At the GGA-PBE level, L10 NiFe (P4/mmm) (+0.5% biaxial strain in the (001) plane) shows an atomic volume of 11.4 Å3/atom. Experimentally, unstrained NiFe (P4/mmm) has a volume of 11.49 Å³/atom (diffraction).
According to PET-MAD-S 1.6 (machine-learned potential), cubic perovskite SrTiO3 has an atomic volume of 11.9 Å3/atom. Experiment gives SrTiO3 (Pm-3m) a volume of 11.85 Å³/atom (diffraction).
According to r²SCAN, β-Si3N4 (+1.2% uniaxial strain along [1-100]) has an atomic volume of 10.5 Å3/atom. Measurements on unstrained Si3N4 (P63/m) find a volume of 10.39 Å³/atom (200 K, diffraction).
At the rev-vdW-DF2 level, SbBAs2 (P3m1) shows an atomic volume of 22.5 Å3/atom.
At the DFT-LDA level, TaVS5 (Pmm2) shows an atomic volume of 22.8 Å3/atom.
At the r²SCAN level, rock-salt LaTe (Fm-3m) (-1.5% biaxial strain in the (110) plane) shows an atomic volume of 33.6 Å3/atom. Experimentally, unstrained LaTe (Fm-3m) has a volume of 33.11 Å³/atom (diffraction).
According to CHGNet 0.3.0+D3(BJ) (machine-learned potential), WMoS2Se2 (R3m) (at 3 GPa) has an atomic volume of 17.8 Å3/atom.
At the GGA-PBE level, Ti2AlRuO6 (R3) shows an atomic volume of 10.2 Å3/atom.
At the rigid-ion Morse (force field) level, TiO2 (P3_121) shows an atomic volume of 19.2 Å3/atom. As measured, TiO2 (P42/mnm) has a volume of 10.38 Å³/atom (diffraction).
At the MACE-MPA-0 (machine-learned potential) level, CaMnSi (P4/nmm) shows an atomic volume of 20.0 Å3/atom. In experiments on CaMnSi (P4/nmm), the volume is 20.81 Å³/atom (diffraction).
According to r²SCAN, ordered InSb0.25P0.75 (P-43m) has an atomic volume of 27.9 Å3/atom.
At the AM05 level, ZrSiC2 (P6_3mc) shows an atomic volume of 13.2 Å3/atom.